First-principles data

When tetragonal La<sub>3</sub>Ga<sub>2</sub> (space group I4/mmm) ((001) biaxial strain, ε = -1.5%) is calculated with r²SCAN, the theoretical energy gap is 0.00 eV. When AsBrZn2 (space group I-42d, #122) is calculated with GGA-PBEsol, the directionally averaged hole effective mass (harmonic mean) is 0.675 m₀, the Hill-averaged shear modulus G<sub>H</sub> is 16.61 GPa, the VRH Young's modulus is 44.12 GPa, the elastic constant C<sub>11</sub> is 53.39 GPa and the elastic constant C<sub>12</sub> is 37.14 GPa. When orthorhombic ordered Mg<sub>0.5</sub>Cd<sub>0.5</sub>O (space group Pmmn) is calculated with HSE06+BSE, the n(589 nm) with excitonic effects is 2.232. We ran r²SCAN+SOC on tetragonal Ti<sub>4</sub>Ru (space group I4/m) (remark: doubtful: it includes the strain energy of another functional's geometry) and found that its formation energy from the elements is -0.34 eV/atom. When trigonal AcScTeO<sub>6</sub> (space group P312) (under uniaxial strain of +2% in the [0001] direction) is calculated with HSE06, the V/N is 14.8 A^3/atom. We ran r²SCAN+D3(BJ)-ATM on tetragonal LuTi<sub>2</sub>Ga<sub>4</sub> (space group I4/mmm) (under uniaxial strain of +1.2% in the [001] direction) and found that its near-Fermi-level density of states (DOS, window half-width ≈ 0.2 eV) is 0.713 states/eV per atom, its E<sub>strain</sub> is 1.100 meV atom⁻¹ and its tension-positive uniaxial stress is 1.782 GPa. We ran SevenNet-l3i5+D3(BJ) (machine-learned potential) on tetragonal Na<sub>2</sub>CdTiO<sub>4</sub> (space group I-4) and found that its Hill-averaged shear modulus G<sub>H</sub> is 19.99 GPa, its VRH Young's modulus is 54.56 GPa, its elastic constant C<sub>11</sub> is 87.61 GPa, its elastic constant C<sub>12</sub> is 53.86 GPa, its elastic constant C<sub>13</sub> is 61.52 GPa and its elastic constant C<sub>33</sub> is 76.66 GPa. We ran HSE06+D3(BJ) on monoclinic PtNbSe<sub>4</sub> (space group P2/m) and found that its near-Fermi-level density of states (DOS, window half-width ≈ 0.2 eV) is 0.435 states/eV per atom. We ran optPBE-vdW on rhombohedral Ag<sub>2</sub>ScInBr<sub>6</sub> (space group R3) and found that its formation energy from the elements is -1.20 eV/atom. When orthorhombic ordered Sr<sub>0.5</sub>Ca<sub>0.5</sub>Ru<sub>2</sub>P<sub>2</sub> (space group Cmmm) is calculated with PET-OMAD-S (machine-learned potential), the V/N is 16.7 A^3/atom. We ran HSE06 on Au3Zn2Al (space group Cmmm) (at 2.5 GPa) and found that its near-Fermi-level density of states (DOS, window half-width ≈ 0.2 eV) is 0.168 states/eV per atom. We ran HSE06 on LaYNiCu (space group Amm2) (remark: doubtful) and found that its mean Fermi speed is 3.852 10⁵ m/s. When InGa3Sb2As2 (space group P3m1) is calculated with LDA, the V/N is 26.4 A^3/atom. We ran GGA-PBEsol on trigonal ordered Mg<sub>0.5</sub>Zn<sub>0.5</sub>S<sub>0.75</sub>Te<sub>0.25</sub> (space group P3m1) (remark: without LO-TO splitting) and found that its ω<sub>max</sub>(Γ) is 387 cm⁻¹. When rhombohedral CaLa<sub>2</sub>Ru (space group R-3m) is calculated with BLYP, the near-Fermi-level density of states (DOS, window half-width ≈ 0.2 eV) is 0.739 states/eV per atom and the mean Fermi speed is 2.711 10⁵ m/s. We ran GGA-PBEsol on orthorhombic BeZn<sub>4</sub>SeTe<sub>4</sub> (space group Imm2) ((100) biaxial strain, ε = +1%) and found that its E<sub>strain</sub> is 1.702 meV atom⁻¹ and its mean in-plane stress (negative in compression) is 1.058 GPa. We ran HSE06 on cubic NbPtGa (space group F-43m) and found that its effective mass of electrons is 0.18 m₀. We ran r²SCAN on rhombohedral Ge<sub>3</sub>Sn<sub>6</sub>C (space group R3m) (external pressure of 3 GPa) and found that its minimum optical phonon frequency ω<sub>min</sub> at the Γ point (imaginary modes negative) is 24.12 cm⁻¹. When Pd2AsTe (space group P-6m2) is calculated with PBEsol+DMFT, the theoretical energy gap is 0.00 eV. We ran LDA on orthorhombic Na<sub>2</sub>PbCl<sub>4</sub> (space group Cmmm) and found that its directionally averaged hole effective mass (harmonic mean) is 1.649 m₀. In experiments on YNbO4 (C2/c), the optical gap is 4.4 eV (at an unstated temperature, from Tauc plots of transmittance, on a single crystal). When tetragonal yttrium niobate (space group I4<sub>1</sub>/a) is calculated with AM05, the theoretical energy gap is 3.88 eV. We ran r²SCAN on Nb3Cu2Al (space group P4/mmm) and found that its near-Fermi-level density of states (DOS, window half-width ≈ 0.2 eV) is 0.615 states/eV per atom, its intraband plasma frequency ω<sub>p</sub> (isotropic average) is 5.146 eV, its basal-plane Drude plasma energy ħω_p is 6.107 eV, its c-axis Drude plasma frequency is 2.198 eV, its orientationally averaged ρλ figure of merit is 10.75 10⁻¹⁶ Ω m² and its basal-plane ρλ is 7.720 10⁻¹⁶ Ω m². When tetragonal Pb<sub>3</sub>Sn<sub>2</sub>SeTe<sub>4</sub> (space group I4mm) (external pressure of 3 GPa) is calculated with r²SCAN, the V/N is 30.9 A^3/atom. We ran MACE-MPA-0 (machine-learned potential) on orthorhombic NbTi<sub>3</sub>C<sub>4</sub> (space group Pmmm) and found that its formation energy from the elements is -0.82 eV/atom. We ran r²SCAN+SOC on tetragonal NaLi<sub>2</sub>AuI<sub>4</sub> (space group I-42m) and found that its V/N is 35.6 A^3/atom. We ran HSE06 on tetragonal Li<sub>2</sub>Pd<sub>3</sub>Zn (space group P4/mmm) and found that its V/N is 13.5 A^3/atom. When hexagonal Li<sub>6</sub>AsBi (space group P-6m2) is calculated with HSE06, the V/N is 18.2 A^3/atom. We ran r²SCAN+D3(BJ) on CdI2-type nickel dioxide (under uniaxial strain of +1.6% in the [1-100] direction) and found that its E<sub>strain</sub> is 2.699 meV atom⁻¹ and its tension-positive uniaxial stress is 5.633 GPa. We ran BLYP+SOC on W3MoRu2 (space group P4/mmm) (remark: doubtful: it includes the strain energy of another functional's geometry) and found that its formation energy from the elements is 0.25 eV/atom. When D022 titanium trialuminide is calculated with r²SCAN+D3(BJ), the near-Fermi-level density of states (DOS, window half-width ≈ 0.2 eV) is 0.400 states/eV per atom and the mean Fermi speed is 5.046 10⁵ m/s. We ran LDA on monoclinic ordered In<sub>0.5</sub>Ga<sub>0.5</sub>S<sub>0.25</sub>Se<sub>0.75</sub> (space group Pm) ((001) biaxial strain, ε = -1%) and found that its E<sub>strain</sub> is 1.602 meV atom⁻¹ and its mean in-plane stress (negative in compression) is -1.044 GPa. In experiments on MgSiN2 (Pna21), the smallest direct gap is 6.35 eV (film, optical transmittance). When chalcopyrite MgSiN2 (space group I-42d) (at 5 GPa) is calculated with r²SCAN, the theoretical lowest direct bandgap is 4.273 eV.